DFT results

* CuPt-ordered In$_{0.5}$Ga$_{0.5}$P (R3m), -0.75% (0001) biaxial strain: PBE theoretical band gap 0.57 eV; vs measured: unstrained In0.5Ga0.5P (CuPt-ordered, R3m): band gap 1.8 eV (298 K, spontaneously ordered sample, approximate value)
* half-Heusler ScPtSb (F-43m): HSE06 theoretical band gap 0.93 eV
* LiLaPbP$_{2}$ (Pmmm), -1.5% (001) biaxial strain: PBE theoretical band gap 0.00 eV
* ordered InGa$_{0.5}$Al$_{0.5}$Se$_{3}$ (R3), [0001] axis strained uniaxially by +2.25%: PBE theoretical band gap 0.00 eV
* galena (PbS) (Fm-3m): GW (G₀W₀@PBE) theoretical band gap 0.87 eV; vs measured: band gap 0.41 eV (direct)
* ordered Ga$_{0.5}$Al$_{0.5}$As (P3m1), 0.5 GPa: HSE06@PBE theoretical band gap 1.30 eV
* Ti$_{4}$C$_{3}$N (R-3m), biaxially strained by -2.25% in the (0001) plane, cell otherwise fixed: PBE theoretical band gap 0.00 eV
* SnCd$_{2}$Se$_{2}$Te (P-3m1), keeping the SnGe$_{2}$Se$_{2}$Te lattice: PBEsol theoretical band gap 0.00 eV
* Mo4Nb2N3 (C2/m): PW91 theoretical band gap 0.00 eV
* Au2Sb (P4/nmm), on the lattice of Zn2Sb: PBEsol theoretical band gap 0.00 eV
* RuCo$_{4}$ (I4/mmm), 3 GPa: PBE theoretical band gap 0.00 eV
* TiWGe (P-62m): LDA (VWN) theoretical band gap 0.00 eV
* ordered KCl$_{0.5}$Br$_{0.5}$ (R-3m), -1.6% (0001) biaxial strain: PBEsol theoretical band gap 4.32 eV
* ordered Cs$_{0.5}$Li$_{0.5}$AuCl$_{3}$ (I-4m2): PBE theoretical band gap 0.47 eV
* CoNi$_{7}$Al$_{8}$ (Pmmm), -0.5% (001) biaxial strain: PBE theoretical band gap 0.00 eV
* KLaSn$_{2}$O$_{6}$ (I-42m): HSE06@PBE theoretical band gap 2.91 eV
* WSSe (P-6m2): vdW-DF-cx theoretical band gap 0.90 eV; vs measured: WSSe (P3m1): optical gap 1.9 eV (film, 1 layer, 0 K, photoluminescence)
* HfGeSi4N8 (I-4), +1.5% uniaxial strain along [001]: HSE06@PBE theoretical band gap 3.92 eV
* rutile HfO$_{2}$ (P4$_{2}$/mnm): HSE06 theoretical band gap 5.55 eV; vs measured: HfO2 (phase not stated): band gap 5.65 eV (300 K)
* VPt$_{3}$Se$_{8}$ (P-3m1), under uniaxial strain of +2% in the [1-100] direction, other dimensions fixed: PBE theoretical band gap 0.00 eV
* Ta$_{3}$SbO$_{10}$ (Pm), under uniaxial strain of +2.25% in the [010] direction, other dimensions fixed: HSE06@PBE theoretical band gap 2.31 eV
* ordered Hf$_{0.25}$Zr$_{0.75}$O$_{2}$ (C2/c): PBEsol theoretical band gap 4.08 eV
* GaN, [11-20] axis strained uniaxially by -0.5%: PBE theoretical band gap 1.70 eV; vs measured: unstrained GaN (wurtzite, P63mc): band gap 3.4 eV (at Γ)
* NiO (Fm-3m): PBE+rVV10L (remark: not the ground state) theoretical band gap 0.00 eV; vs measured: band gap 3.7 eV (rock salt)